DFT results

crystal  symmetry  case  functional  computed bandgap energy [eV]  expt.
chalcopyrite AgAlSe2  I-42d  -  GW (G0W0@HSE06)  2.6  band gap = 2.55 eV (chalcopyrite)
FeNi2Pd2Cu3  P4mm  -  DFT-PBEsol  0.0  -
orthorhombic CH2ClI  Pna2_1  +1% equibiaxial strain in (001), other strain components zero  rVV10  3.1  -
BiSb3Te6  C2/m  C2/m order with 47% unlike pairs  EV93  0.0  BiSb3Te6 (alloy, R-3m): band gap = 0.17 eV (FTIR absorption edge)